First-principles data

GW (G0W0 from PBE) gives antifluorite Li2S (space group Fm-3m) (at 5 GPa) a theoretical band gap of 4.90 eV.
SevenNet-l3i5 (machine-learned potential) predicts that wurtzite ZnO (space group P63mc) ((0001) biaxial strain, ε = +1.2%) has a strain energy E_s of 2.245 meV per atom and a half-trace of the in-plane stress tensor (compression negative) of 2.393 GPa.
PET-OMat-S (machine-learned potential) predicts that ordered In0.5Ga0.5N (space group P-4m2) has a lowest zone-centre optic mode frequency (negative when imaginary) of 146.2 cm⁻¹.
DFT-r2SCAN gives α′-InAg3 (space group Pm-3m) ((001) biaxial strain, ε = -0.5%) (remark: doubtful) a density of states within about 0.2 eV of the Fermi energy of 0.288 states/eV per atom.
DFT-PBEsol gives face-centered cubic Ti ((111) biaxial strain, ε = -0.8%) a density of states within about 0.2 eV of the Fermi energy of 1.634 states/eV per atom, a mean Fermi speed of 3.591 10⁵ m/s, a Drude plasma energy ħω_p averaged over directions of 6.099 eV, an intraband plasma frequency ω_p (E ∥ ab) of 6.079 eV, an unscreened plasma frequency along c of 6.139 eV and a (ρλ)_avg over directions of 5.192 10⁻¹⁶ Ω m². When unstrained Ti (P63/mmc) is measured, the plasma energy is 2.52 eV (Drude fit by eye to infrared optical constants).
PET-MAD-S 1.6 (machine-learned potential) gives cubic TiC an atomic volume of 10.3 Å^3/atom. In experiments on it, the volume is 10.13 Å³/atom (diffraction).
DFT-r2SCAN predicts that fcc Ir has a density of states within about 0.2 eV of the Fermi energy of 0.877 states/eV per atom, a mean Fermi speed of 8.173 10⁵ m/s, a Drude plasma energy ħω_p averaged over directions of 10.80 eV and a (ρλ)_avg over directions of 3.732 10⁻¹⁶ Ω m². Experiment gives Ir (Fm-3m) a product of resistivity and mean free path of 3.8 10⁻¹⁶ Ω m² (film, 295 K, by Fuchs' model, Fuchs-Sondheimer fit of resistivity against thickness).
DFT-HSE06 gives T2-Al2MgC2 (space group P-3m1) ((11-20) biaxial strain, ε = +1.6%) a theoretical band gap of 2.48 eV.
DFT-PBEsol gives MgAg2Sc (space group Fm-3m) (constrained to the ScAg2Al lattice) a mean nearest-neighbour distance of 2.820 Å and a mean bond length between the Mg site and its 8 nearest neighbours of 2.820 Å.
DFT-PBEsol gives In2BAs3 (space group I-4m2) (remark: doubtful) a D_calc of 5.693 g/cm³.
DFT-r2SCAN predicts that MgY (space group Pm-3m) (constrained to the YZn lattice) has an electron-phonon mass enhancement parameter λ of 0.542 and an electronic mean free path at T = 300 K of 2.711 nm.
DFT (LDA) predicts that ordered InP0.5Sb0.5 (space group P-4m2) has an atomic volume of 28.7 Å^3/atom.
DFT (LDA) gives HgNa2O2 (space group I4/mmm) an atomic volume of 14.4 Å^3/atom. When it is measured, the volume is 15.58 Å³/atom (diffraction).
MS2 predicts that ordered Mg0.5Zn0.5Te (space group P-4m2) has a hole effective mass m_h* harmonically averaged over directions of 0.327 mₑ.
PBE+SOC predicts that PtRuHfSi2 (space group I-4m2) (remark: doubtful: it includes the strain energy of another functional's geometry) has a heat of formation of -0.76 eV/atom.
DFT (LDA) gives BN (space group P-6m2) (P = 3 GPa) an atomic volume of 8.0 Å^3/atom. When BN (F-43m) at ambient pressure is measured, the volume is 5.91 Å³/atom (diffraction).
PET-OMAD-S (machine-learned potential) predicts that ScGaN2 (space group P3m1) (on the lattice of ScInN2) has an elastic tensor component C44 of 54.58 GPa, a ν_H of 0.219, a longitudinal wave velocity of the polycrystalline aggregate of 6.205 km s⁻¹, an aggregate shear-wave velocity V_S of 3.723 km s⁻¹ and a Debye temperature Θ_D from the average sound velocity of 499.8 K.
DFT-PBEsol predicts that tetragonal perovskite TiPbO3 ((001) biaxial strain, ε = -2%) has an elastic tensor component C44 of 47.85 GPa, a strain energy E_s of 2.964 meV per atom, a half-trace of the in-plane stress tensor (compression negative) of -1.952 GPa, a ν_H of 0.267, a longitudinal wave velocity of the polycrystalline aggregate of 4.093 km s⁻¹ and an aggregate shear-wave velocity V_S of 2.309 km s⁻¹. In experiments on unstrained TiPbO3 (P4mm), the C44 is 65.1 GPa (Brillouin scattering). In experiments on unstrained TiPbO3 (perovskite, P4mm), the Poisson's ratio is 0.2 (ceramic, approximate).
DFT-PBE predicts that B1 YS has a K_0 of 95 GPa. Measurements on YS (Fm-3m) find a bulk modulus of 96.95 GPa.
PET-MAD-S 1.6 (machine-learned potential) predicts that zinc-blende AlP ((001) in-plane biaxial strain of +2%, no out-of-plane cell relaxation) has a strain energy E_s of 8.853 meV per atom and a half-trace of the in-plane stress tensor (compression negative) of 3.331 GPa.
DFT-r2SCAN predicts that zinc-blende ZnSe (space group F-43m) (uniaxial strain ε = +2% along [111]) has an atomic volume of 22.9 Å^3/atom. As measured, unstrained ZnSe (F-43m) has a volume of 22.55 Å³/atom (diffraction).
DFT-PBEsol gives HfTiCN (space group P4/mmm) a unit-cell edge length a of 3.112 Å, a c-axis lattice parameter of 4.447 Å, a D_calc of 9.730 g/cm³ and a mean nearest-neighbour distance of 2.200 Å.
DFT-r2SCAN gives TiS (space group P-6m2) a mean Fermi speed of 2.493 10⁵ m/s.
WC gives wurtzite BAs (space group P63mc) a theoretical band gap of 1.25 eV. In experiments on BAs (cubic (zinc blende), F-43m), the band gap is 1.82 eV (single crystal, 300 K, UV-visible absorption).
DFT-PBEsol predicts that Al2BAs3 (space group P3m1) (on the lattice of Al2BP3) has a mean nearest-neighbour distance of 2.184 Å and an average distance from the As site to its first coordination shell of 2.235 Å.
DFT-r2SCAN predicts that α-MoB2 (space group P6/mmm) has a (ρλ)_avg over directions of 5.202 10⁻¹⁶ Ω m², a ρ_0λ within the basal plane of 5.543 10⁻¹⁶ Ω m², a ρλ along the c-axis of 4.631 10⁻¹⁶ Ω m², a ν_H of 0.266, a longitudinal wave velocity of the polycrystalline aggregate of 8.557 km s⁻¹ and an aggregate shear-wave velocity V_S of 4.834 km s⁻¹.
SCAN predicts that rock-salt CsF has a ν_H of 0.319, a longitudinal wave velocity of the polycrystalline aggregate of 3.026 km s⁻¹, an aggregate shear-wave velocity V_S of 1.560 km s⁻¹ and a Debye temperature Θ_D from the average sound velocity of 173.6 K. In experiments on it, the Poisson's ratio is 0.318 (Voigt-Reuss-Hill average of Haussühl's measured elastic constants) and the Debye temperature is 245 K.
DFT-PBE gives TiSiC2 (space group P3m1) (remark: doubtful) an electron effective mass m* of 0.29 mₑ.
DFT-PBEsol gives chalcopyrite CuInS2 (space group I-42d) a K_0 of 76 GPa. In the lab, it shows a bulk modulus of 71.1 GPa (chalcopyrite).
LDA (VWN) predicts that CuBaSF (space group P4/nmm) has an electron effective mass m* of 0.49 mₑ.
DFT-PBEsol predicts that SnMgN2 (space group R-3m) has an elastic tensor component C13 of 57.12 GPa, an elastic tensor component C33 of 343.2 GPa, an elastic tensor component C44 of 101.9 GPa, a ν_H of 0.206, a longitudinal wave velocity of the polycrystalline aggregate of 7.275 km s⁻¹ and an aggregate shear-wave velocity V_S of 4.426 km s⁻¹.
PET-OMAD-S (machine-learned potential) predicts that SnN3 (space group R-3m) has an elastic tensor component C44 of 38.66 GPa, a ν_H of 0.325, a longitudinal wave velocity of the polycrystalline aggregate of 4.928 km s⁻¹, an aggregate shear-wave velocity V_S of 2.511 km s⁻¹ and a Debye temperature Θ_D from the average sound velocity of 379.9 K.